First-principles data

r2SCAN+U predicts that strontium cobalt vanadium oxide (SrCo2V2O8) in I41cd, no. 110 has an incompressibility of 94 GPa.
GGA-PBEsol gives Mn2PdB in Cmcm an incompressibility of 206 GPa.
r²SCAN predicts that cesium technetium chloride (Cs2TcCl6) in Fm-3m, no. 225 has an incompressibility of 12 GPa.
r2SCAN+U gives 2H-CuAlO2 in P63/mmc, no. 194 an incompressibility of 185 GPa. Experimentally, CuAlO2 (R-3m) has a bulk modulus of 200 GPa (high-pressure X-ray diffraction).
r²SCAN predicts that lanthanum bismuth nickel oxide (LaBi3Ni4O12) in P1, no. 1 has an incompressibility of 153 GPa.
r2SCAN+rVV10 predicts that calcium tin telluride (CaSn4Te5) in R-3m, no. 166 has an incompressibility of 46 GPa.
r²SCAN gives Th2Al3Si in Pmm2 an incompressibility of 96 GPa.
r²SCAN gives manganese iron boride (MnFeB2) in Amm2, no. 38 an incompressibility of 240 GPa.
r²SCAN gives the Fe-In-Sn compound Fe3In3Sn4 in Im-3m, no. 229 an incompressibility of 64 GPa.
r²SCAN gives the Li-Ni-Sn compound LiNiSn in Pnma, no. 62 an incompressibility of 56 GPa.
r²SCAN predicts that thallium chromium sulfide (TlCr3S5) in C2/m, no. 12 has an incompressibility of 58 GPa.
r²SCAN gives sodium nickel oxide (NaNi3O5) in Pnma, no. 62 an incompressibility of 131 GPa.
r2SCAN+rVV10 predicts that Zr5As2Te4 in R-3m, no. 166 has an incompressibility of 60 GPa.
r²SCAN predicts that KSbB2O6 in Cc, no. 9 has an incompressibility of 62 GPa.
r²SCAN predicts that BaSF in C2/m has an incompressibility of 48 GPa.
r²SCAN predicts that CrB-type MoB has an incompressibility of 324 GPa. When MoB (I41/amd) is measured, the bulk modulus is 311 GPa (powder, angle-dispersive X-ray diffraction in a diamond anvil cell).
r²SCAN gives double perovskite Ba2MnWO6 in Fm-3m an incompressibility of 135 GPa.
r2SCAN+rVV10 predicts that Sr2Cu(OH)6 in P21/c, no. 14 has an incompressibility of 69 GPa.
r²SCAN gives SnGeS4 in I-4, no. 82 an incompressibility of 19 GPa.
r²SCAN predicts that fluorite-type PtGa2 in Fm-3m, no. 225 has an incompressibility of 135 GPa.
r²SCAN predicts that hafnium gallium nitride (Hf3GaN) in Cmcm, no. 63 has an incompressibility of 170 GPa.
r2SCAN+U predicts that iron zirconium oxide (Fe2ZrO5) in Cmcm, no. 63 has an incompressibility of 169 GPa.
r²SCAN gives yttrium copper germanide (YCu2Ge2) in I4/mmm, no. 139 an incompressibility of 111 GPa.
r²SCAN predicts that iron tantalum sulfide (FeTa2S6) in Cm, no. 8 has an incompressibility of 37 GPa.
r²SCAN predicts that the W-Ru compound WRu7 in P-6m2, no. 187 has an incompressibility of 336 GPa.
r²SCAN predicts that rhombohedral perovskite PrNiO3 has an incompressibility of 193 GPa.
r²SCAN gives Ti3GaN in Cmcm an incompressibility of 167 GPa.
r²SCAN gives molybdenum phosphide (MoP4) in C2/c, no. 15 an incompressibility of 143 GPa.
r²SCAN predicts that potassium silver lead oxide (K2Ag3Pb2O6) in P-31m, no. 162 has an incompressibility of 82 GPa.
r²SCAN predicts that Co8GeSi2 in Immm, no. 71 has an incompressibility of 191 GPa.
r²SCAN gives CsNaS in P4/nmm an incompressibility of 23 GPa.
r2SCAN+rVV10 predicts that SbTeBr in P3m1, no. 156 has an incompressibility of 24 GPa.